| Compound | Space group | System | Method | Remark | Result | expt. |
|---|---|---|---|---|---|---|
| CuMnHf4 | P4/mmm | [100] axis strained uniaxially by -1% | DFT (PBEsol) | - | net magnetic moment 0.07 μB/atom | - |
| FeNi3 | P4/mmm | - | PET-OMat-S (machine-learned potential) | not the ground state | volume 11.0 Å³/atom | FeNi3 (Pm-3m): volume = 11.14 Å³/atom (diffraction) |